DFT results

ordered Hf0.5Zr0.5C in P4/mmm by PBEsol => average volume per atom 12.5 Å³/atom
Mg2SeTe in I-42d by PET-OMat-S (machine-learned potential) => average volume per atom 30.5 Å³/atom
Ta4WRu in P4/mmm by MACE-MPA-0 (machine-learned potential) => average volume per atom 17.0 Å³/atom
TiSiC2 in R3m, uniaxially strained by -0.5% along [0001] by r2SCAN => average volume per atom 11.7 Å³/atom
Rb2LuAgCl6 in Fm-3m by CHGNet 0.3.0 (machine-learned potential) => average volume per atom 30.0 Å³/atom
Al4N3As in Cm by HSE06 => average volume per atom 13.0 Å³/atom
ordered Ga0.6Al0.4Bi in I-4m2 by optB88-vdW => average volume per atom 33.4 Å³/atom
In5NP4 in R3m, uniaxially strained by +3% along [0001] by GFN1-xTB (tight binding) => average volume per atom 25.1 Å³/atom
CrSn2 in I4/mmm by vdW-DF3-opt1 => average volume per atom 18.5 Å³/atom; vs lab value: CrSn2 (Fddd): volume 19.60 Å³/atom (diffraction)
NiAu2Ag in Cm by EAM (force field) => average volume per atom 15.6 Å³/atom
TiPt2S3Se3 in Cm, -2.25% biaxial strain in the (001) plane by r2SCAN+D3(BJ)-ATM => average volume per atom 20.4 Å³/atom
ZrVRu2 in Fm-3m by TM => average volume per atom 15.3 Å³/atom
SrMn2As2 in P-3m1 by HISS (remark: not the ground state; doubtful: it relaxed to a cell whose proportions differ from the given one's by over 8%) => average volume per atom 24.7 Å³/atom
Li2GeMoN4 in I-4, (001)-plane biaxial strain: -1% by r2SCAN => average volume per atom 11.7 Å³/atom
NdFeSi3 in Fmm2 by PET-OMat-S (machine-learned potential) => average volume per atom 16.6 Å³/atom
Ba2CuSe3 in Immm by HSE06 => average volume per atom 30.3 Å³/atom
HfMoZrCN2 in Cmcm by r2SCAN => average volume per atom 11.5 Å³/atom
Cs2CaI2Cl2 in I4/mmm by LDA => average volume per atom 42.4 Å³/atom
LaYGaSi in F-43m by r2SCAN+D3(BJ) => average volume per atom 23.8 Å³/atom
ordered Ge0.25Sn0.75 in Cmme by SOGGA => average volume per atom 33.0 Å³/atom
In3WTe2 in I4/mmm by r2SCAN => average volume per atom 29.1 Å³/atom
cubic TiS2 by PET-OMAD-S (machine-learned potential) => average volume per atom 18.5 Å³/atom; vs lab value: TiS2 (C2/m): volume 39.12 Å³/atom (diffraction)
ZrAgInSn in Pmmm by r2SCAN => average volume per atom 21.0 Å³/atom
r-BN in R3m, (0001)-plane biaxial strain: +1.5% by rev-vdW-DF2 => average volume per atom 9.2 Å³/atom; vs lab value: unstrained BN (F-43m): volume 5.91 Å³/atom (diffraction)